Calculated properties

Calculations on Ga4TeSe2S [P3m1] (-1.5% biaxial strain in the (0001) plane) with PET-MAD-S 1.6+D3(BJ) (machine-learned potential) yield an elastic strain energy of 4.273 meV per atom and an average in-plane normal stress (+ tensile, − compressive) of -1.847 GPa.

As measured, unstrained ZnSe (wurtzite, P63mc) has a band gap of 2.8 eV (300 K, direct). Calculations on 2H-ZnSe (+1.5% biaxial strain in the (0001) plane) with GW (G₀W₀@PBE) yield a calculated band-gap energy of 2.3 eV.

With LDA, we obtain for ZnPb2S2Te [I4mm, no. 107] (at 3 GPa) a calculated band-gap energy of 0.0 eV.

With PBE, we obtain for a 2D slab of PbSb2Te4 a conduction band minimum below the vacuum level of 4.4 eV.

With PBEsol, we obtain for Ca2GeO4 [P6_3mc, no. 186] a ΔEf of -2.3 eV per atom.

Calculations on PbZrSrBaO6 [F-43m, no. 216] with HSE06@PBE yield a calculated band-gap energy of 4.2 eV.

Calculations on CsScCl4 [P42/nmc] (+2% biaxial strain in the (001) plane) with PBEsol yield a mean atomic volume of 39 Å³ per atom.

With r2SCAN, we obtain for ordered ZnS0.25Se0.25Te0.5 [P3m1, no. 156] a mean atomic volume of 25 Å³ per atom.

With Stillinger-Weber (force field), we obtain for ordered CdS0.6Se0.4 [R3m, no. 160] a mean atomic volume of 26 Å³ per atom.

With MACE-MPA-0 (machine-learned potential), we obtain for Sn2PbSi [P21/m] (on the lattice of Sn2GeSi) a lowest q = 0 optical phonon frequency ν_opt (minus sign if imaginary) of 18.21 1/cm.

Calculations on RbCsFCl [P4mm, no. 99] (+0.5% uniaxial strain along [110]) with HSE06@PBE yield a calculated band-gap energy of 6.2 eV.

Calculations on MgFe2B2 [I4/mmm] (on the lattice of LuFe2B2) with r2SCAN+rVV10 yield a net magnetic moment μ of 0.7 μ_B/atom.

With PBE, we obtain for InAuSb2 [R3m] a mean atomic volume of 33 Å³ per atom.

With PBE, we obtain for ordered BaZr0.5Ti0.5O3 [P4/mmm, no. 123] (on the lattice of Sr2ZrTiO6) a mean NN distance of 2.165 Å and an average distance from the Ba site to its 12 nearest neighbors of 2.871 Å.

Experimentally, SiC (3C (zinc blende), F-43m) has a highest zone-centre phonon of 797.5 cm⁻¹ (292 K, FTIR reflectance). Calculations on SiC [P-6m2, no. 187] with r2SCAN+rVV10 (remark: without LO-TO splitting) yield a highest optical phonon frequency at Γ of 1025 1/cm.

Calculations on Sn2AsBr [Amm2, no. 38] (at 2 GPa) with LDA (remark: doubtful) yield a DOS within ~0.2 eV of EF of 0.209 states/eV per atom.

When unstrained Fe2O3 (R-3c) is measured, the volume is 10.09 Å³/atom (diffraction). With rigid-ion Morse (force field), we obtain for Fe2O3 [R-3c, no. 167] (-1% biaxial strain in the (0001) plane) a mean atomic volume of 9 Å³ per atom.

With PBE, we obtain for Zr2CN [P4/mmm, no. 123] a cell length a of 3.291 Å, a length of lattice vector c of 4.651 Å, a volumetric mass density of 6.871 g cm⁻³ and a mean NN distance of 2.325 Å.

Calculations on Pd2PtFe9 [Cmmm, no. 65] (+1.8% shear strain between [100] and [010]) with PBEsol yield a mean NN distance of 2.579 Å, a shortest bond length from Pt to its first coordination sphere of 2.584 Å and a longest center-to-vertex distance in the Pt coordination polyhedron of 2.615 Å.

With PBEsol, we obtain for ferroelectric NbLiO3 [R3c, no. 161] (-0.8% uniaxial strain along [0001]) an avg. transverse strain εT of 0.219 %.

Experiment gives NaBiS2 (alloy, Fm-3m) a band gap of 1.4 eV (nanostructure, optical absorption). With r2SCAN, we obtain for NaBiS2 [R-3m] (+3% uniaxial strain along [11-20], other dimensions held) a calculated band-gap energy of 1.6 eV.

With PBE, we obtain for CsCl-type RuSi [Pm-3m, no. 221] (on the lattice of RuAl) a mean NN distance of 2.601 Å and an average distance from the Si site to its 8 nearest neighbors of 2.601 Å.

With PBEsol, we obtain for ordered Ta0.5Nb0.5Si [R-3m, no. 166] (at 20 GPa) a DOS within ~0.2 eV of EF of 0.602 states/eV per atom.

Calculations on ordered Fe3Ge0.5Si0.5 [P4/mmm, no. 123] (+1% biaxial strain in the (001) plane) with PW91 yield a net magnetic moment μ of 1.6 μ_B/atom.

Calculations on Zn3Y [Fm-3m, no. 225] (at 3 GPa) with PBEsol yield a DOS within ~0.2 eV of EF of 0.266 states/eV per atom and a Fermi velocity averaged over the Fermi surface of 9.149 10⁵ m/s.

Calculations on ordered RuGe0.25Si0.75 [R3, no. 146] (+0.75% uniaxial strain along [0001]) with MACE-MPA-0 (machine-learned potential) yield a mean atomic volume of 14 Å³ per atom.

With PBE, we obtain for a 2D slab of ZnSnTe2 (+3% biaxial strain in its plane) a mh* (harmonic average over directions) of 0.738 m_e, an elastic strain energy of 12.96 meV per atom and an average in-plane stress σ2D (+ tensile, − compressive) of 1.612 N/m.

With PBE, we obtain for YGa3Al4N8 [Pm] an average electron effective mass of 0.25 m_e.

With MACE-MPA-0 (machine-learned potential), we obtain for Li2NaH3 [P-3m1, no. 164] (+1% uniaxial strain along [11-20]) an elastic strain energy of 0.219 meV per atom and a uniaxial tensile stress (negative in compression) of 0.700 GPa.

Calculations on a 2D slab of InS (on the lattice of InSe) with HSE06@PBE yield a valence band maximum below the vacuum level of 6.1 eV.

With GFN1-xTB (tight binding), we obtain for ordered In0.5Al0.5P [P-4m2, no. 115] (+1% uniaxial strain along [001]) an elastic strain energy of 0.379 meV per atom and a uniaxial tensile stress (negative in compression) of 0.511 GPa.

With LDA, we obtain for ordered InCl0.5I0.5 [Amm2, no. 38] a ΔEf of -0.8 eV per atom.